First-principles data

GGA-PBEsol run on Zr3Mn8Si in #156, without spin polarization finished: volume = 13.0 Å³ per atom
GGA-PBEsol run on InAlAsP in #25, biaxial ε∥ = -3%, (001) plane finished: orientationally averaged effective hole mass (harmonic average) = 0.184 mₑ, strain energy per atom = 14.49 meV atom⁻¹, average in-plane stress (tensile positive) = -3.242 GPa
GGA-PBE run on Fe3NiB4 in Pm finished: formation enthalpy = -0.34 eV per atom
HSE06@PBE run on Na3Ag2Cl5 in #12 finished: computed lowest direct band-gap energy E_dir = 4.252 eV
r²SCAN run on θ-Ni2Si in P63/mmc, at 10 GPa finished: computed E_gap = 0.00 eV; vs observed: Ni2Si (Pnma) at ambient pressure: band gap = 0 eV (metallic, no gap)
GGA-PBEsol run on Li5TaO5 in #12 (remark: doubtful) finished: electron effective mass = 0.91 mₑ
GGA-PBE run on MgZnO2 in #156, biaxial ε∥ = +3.6%, (0001) plane finished: computed lowest direct band-gap energy E_dir = 1.610 eV; vs observed: MgZnO2 (alloy, P63mc): band gap = 4.5 eV (film)
r2SCAN+rVV10 run on TiW2NbS8 in P3m1 finished: computed E_gap = 0.00 eV
optB88-vdW run on SrMgVO4 in #107, pressure: 15 GPa finished: net spin moment = 0.12 μB/atom
PET-MAD-S 1.6 (machine-learned potential) run on Hf4TaN5 in #139 finished: volume = 11.4 Å³ per atom
GGA-PBE run on Li8HfO6 in #148 finished: orientationally averaged effective hole mass (harmonic average) = 1.248 mₑ
GGA-PBE run on AgAl in #187, uniaxial strain ∥ [0001]: +0.8% finished: lattice parameter a = 2.971 Å, cell parameter along the c axis = 4.444 Å, calculated density = 6.591 g cm⁻³, nearest-neighbor distance averaged over all atoms = 2.807 Å, shortest Ag nearest-neighbour distance = 2.807 Å, longest Ag bond length in the first coordination shell = 2.971 Å
r²SCAN run on Ba3Hf2ZrO9 in #164 finished: computed lowest direct band-gap energy E_dir = 4.207 eV
GGA-PBE run on SnSi4C5 in I-4m2, -0.75% biaxial strain in the (001) plane finished: volume = 11.4 Å³ per atom
GGA-PBEsol run on Pt2AuAg in #25 finished: volume = 15.8 Å³ per atom
GGA-PBE run on CsCu3S2 in #164 finished: lowest ω_opt(Γ) (< 0 if imaginary) = 50.94 cm-1, direction-averaged optical dielectric constant = 4.710, isotropically averaged refractive index n(λ → ∞) = 2.170